First-principles data

Within rVV10, orthorhombic CaZrO3 (Pnma) is found to have a stiffness matrix element C33 of 252 GPa, a stiffness matrix element C44 of 79.0 GPa and a stiffness matrix element C66 of 88.9 GPa. Within r²SCAN0, NaCl-type TbN is found to have a stiffness matrix element C33 of 360 GPa, a stiffness matrix element C44 of 134 GPa and a stiffness matrix element C66 of 134 GPa. wurtzite BeO (P6_3mc, hexagonal) was studied in vdW-DF-cx, where its stiffness matrix element C33 equals 465 GPa, its stiffness matrix element C44 equals 136 GPa and its stiffness matrix element C66 equals 155 GPa. In experiments on BeO (P63mc), the C33 is 491.6 GPa (single crystal, 300 K), the C44 is 147.7 GPa (single crystal, 300 K) and the C66 is 152 GPa (single crystal). cubic NiS2 was studied in B3LYP, where its stiffness matrix element C33 equals 148 GPa, its stiffness matrix element C44 equals 60.4 GPa and its stiffness matrix element C66 equals 60.4 GPa. Within AM05, cubic Laves phase CeAl2 is found to have a stiffness matrix element C33 of 173 GPa, a stiffness matrix element C44 of 43.3 GPa and a stiffness matrix element C66 of 43.3 GPa. zinc-blende CuCl (F-43m) was studied in RPBE, where its stiffness matrix element C33 equals 45.9 GPa, its stiffness matrix element C44 equals 16.6 GPa and its stiffness matrix element C66 equals 16.6 GPa. Experiment gives it a C44 of 15.7 GPa (cubic ZnS structure). Within SCAN, hcp Mg (P63/mmc) is found to have a stiffness matrix element C33 of 64.6 GPa, a stiffness matrix element C44 of 21.0 GPa and a stiffness matrix element C66 of 21.9 GPa. When it is measured, the C33 is 61.5 GPa (hexagonal, single crystal, 298 K, adiabatic), the C44 is 16.4 GPa (experimental value quoted from the AIP Handbook) and the C66 is 17.38 GPa (hcp, 240 K). Within r²SCAN0, cubic K2Cd(CN)4 (Fd-3m, cubic) is found to have a stiffness matrix element C33 of 22.4 GPa, a stiffness matrix element C44 of 2.8 GPa and a stiffness matrix element C66 of 2.8 GPa. fluorite-type AuGa2 was studied in RPBE, where its stiffness matrix element C33 equals 73.8 GPa, its stiffness matrix element C44 equals 22.2 GPa and its stiffness matrix element C66 equals 22.2 GPa. Within optB88-vdW, ZrSiO4 (I41/amd) is found to have a stiffness matrix element C33 of 449 GPa, a stiffness matrix element C44 of 104 GPa and a stiffness matrix element C66 of 46.3 GPa. As measured, it has a C33 of 489.3 GPa (zircon, single crystal, 298 K, nonmetamict), a C44 of 113.3 GPa (zircon) and a C66 of 48.3 GPa (zircon, single crystal, 298 K, nonmetamict). Within PBE0, L12 FeNi3 (Pm-3m, cubic) is found to have a stiffness matrix element C33 of 260 GPa, a stiffness matrix element C44 of 152 GPa and a stiffness matrix element C66 of 152 GPa. As measured, it has a C44 of 124 GPa (298 K). bixbyite Lu2O3 was studied in vdW-DF-cx, where its stiffness matrix element C33 equals 242 GPa, its stiffness matrix element C44 equals 79.3 GPa and its stiffness matrix element C66 equals 79.3 GPa.